SrO, (001)-oriented film, about 13 Å thick, with manganese in place of the outermost strontium
functional: PBEsol
electron affinity χ: 4.5 eV

IrO2, (100)-oriented film, around 11 Å in thickness
functional: PBE
D(E) averaged from about 0.2 eV below to about 0.2 eV above EF: 0.837 states/eV per atom

Cd4Hg2SSe5 (P3m1), Te substituting for Se (site 5 of 5), 1 in 15
functional: r²SCAN
unit-cell edge length a: 4.342 Å
length of lattice vector c: 21.25 Å
average of the 4 shortest interatomic distances from the doping site: 2.799 Å
volume change per atom: 1.074 %

Au5Sn (R32)
functional: PBE
remark: doubtful
D(E) averaged from about 0.4 eV below to about 0.4 eV above EF: 0.258 states/eV per atom

rhombohedral MgSbSe3 (R-3), atomically thin sheet, 3-layer stack
functional: PET-MAD-S 1.6+D3(BJ) (machine-learned potential)
energy of cleavage: 0.3 J m⁻²

hexagonal LiCuS(11-20) slab (P63/mmc), 3.9 Å slab
functional: revPBE+D3(BJ)
electron affinity χ: 1.6 eV

orthorhombic Sc4AlInN6 (Cmmm), V(N)[0] (site 1 of 4), 24 atoms/cell
functional: PBEsol
remark: doubtful
net magnetic moment of the simulation cell (spin only): 0.001 Bohr magnetons
maximum site-projected spin moment: 0.000 Bohr magnetons

cubic CdO(110) slab (F-43m), 10.6 Å slab
functional: HSE06
calculated minimum direct band gap: 1.483 eV
expt.: bulk CdO (rocksalt, Fm-3m): smallest direct gap 2.3 eV (optical band gap)

orthorhombic CoAuSi2 (Pmc21)
functional: SevenNet-0 (machine-learned potential)
volume per atom: 14 Å3/atom

cubic Al4SbP3 (P-43m)
functional: HSE06
remark: doubtful: it includes the strain energy of another functional's geometry
mixing energy relative to AlSb and AlP in the F-43m structure: 62.67 meV per atom

cubic ReNi2In (Fm-3m)
functional: PBE
net magnetization: 0.4 μB per atom

HfZrSn2Se8, sheet
functional: PBEsol
remark: doubtful
work function Φ: 5.8 eV

brucite MgH2O2 (P-3m1), sheet, 1 layer
functional: r2SCAN+D3(BJ)
electron effective mass: 0.77 m₀

BiInSe3 (R3m)
functional: r2SCAN+D4
calculated E_gap: 0.9 eV
expt.: BiInSe3 (alloy, R-3m): band gap 0.85 eV (film, optical)

monoclinic GeSiO4 (P21)
functional: GLLB-SC
calculated minimum direct band gap: 7.881 eV

monoclinic HfZrGe2O8 (Pm)
functional: r2SCAN+D3(BJ)
remark: doubtful
directionally averaged hole effective mass (harmonic mean): 2.259 m₀

rhombohedral ZnSiN2 (R3m), V(N)[0] (next to 1 Si), pure-element reservoirs, 28-atom supercell
functional: PBEsol+D3
remark: doubtful: it includes the strain energy of another functional's geometry
formation enthalpy: 2.0 eV

triclinic HfZr3O4S2Te2 (P1)
functional: MACE-MPA-0 (machine-learned potential)
K0: 114 GPa

orthorhombic W3MoSi8 (Immm), V(Si)[0] (site 3 of 3), 36 atoms/cell
functional: PBE
mean radial shift ⟨Δr⟩ of the defect's first neighbours (negative if inward): -0.034 Å
displacement d_max of the most displaced host atom: 0.143 Å

PdSeS (P212121)
functional: PBEsol
unit-cell edge length a: 5.619 Å
b: 5.718 Å
length of lattice vector c: 7.414 Å
ρ: 6.063 g/cm³
mean distance to the closest neighbouring atom: 2.280 Å
minimum nearest-neighbour distance: 2.256 Å

trigonal AuCuSn2(11-20) slab (P-3m1), 8.6 Å slab
functional: PBEsol
work function Φ: 4.5 eV

rhombohedral Sn2GeSi(11-20) slab (R3m), H-terminated 6.4 Å slab
functional: PET-OMat-S (machine-learned potential)
γ (relative to bulk and molecular H2): 0.271 J m⁻²

monoclinic Ca2Sn2SiGeO10 (C2)
functional: PBEsol
avg. distance from Si to its 4 NNs: 1.654 Å
avg. distance from Ge to its 4 NNs: 1.762 Å

orthorhombic TiW2 (Cmmm), V(W)[0] (site 3 of 3), W-rich environment, 36 atoms per supercell
functional: PBE
formation enthalpy: 3.2 eV

ilmenite-type ZnGeO3 (R-3)
functional: PBE
ρ: 5.970 g/cm³
mean distance to the closest neighbouring atom: 1.926 Å
unit-cell edge length a: 5.045 Å
length of lattice vector c: 14.08 Å
avg. distance from Ge to its 6 NNs: 1.932 Å
expt.: a = 4.957, c = 13.86 Å (ilmenite type, high-pressure phase)

antifluorite Mg2Ge (Fm-3m), V(Ge)[0], Mg-rich environment, 24 atoms per supercell
functional: vdW-DF-C09
remark: doubtful
formation enthalpy: 1.6 eV

trigonal InGaN2 (P3m1), S(N) (site 3 of 6), 1 of 18 replaced
functional: r²SCAN
calculated largest Eg near the Fermi energy: 0.507 eV
calculated HOMO-LUMO energy gap ΔEHL: 0.000 eV
expt.: In0.5Ga0.5N (alloy, wurtzite, P63mc): band gap 1.75 eV (film, 295 K, optical absorption)

Nb2CO (R-3m), neutral Nb vacancy, 28-atom cell
functional: PBEsol
mean radial shift ⟨Δr⟩ of the defect's first neighbours (negative if inward): 0.034 Å
displacement d_max of the most displaced host atom: 0.172 Å

trigonal Ge3BrI5 (P3m1), V(Ge)[0] (site 3 of 3), 36 atoms/cell
functional: LDA
remark: doubtful: the moment doesn't fit the electron count, so bands are partly filled on this k-mesh
net magnetic moment of the simulation cell (spin only): 1.083 Bohr magnetons
maximum site-projected spin moment: 0.130 Bohr magnetons

cubic NaPb3(111) slab (Pm-3m), 8.4 Å slab
functional: PET-OMAD-S (machine-learned potential)
E_surf: 0.4 J m⁻²

AlN, atomically thin sheet
functional: PBE
electron affinity χ: 2.3 eV

SnP2S6 (R3), sheet, 1 layer
functional: PBE+D3(BJ)
formation energy from the elements: -0.3 eV per atom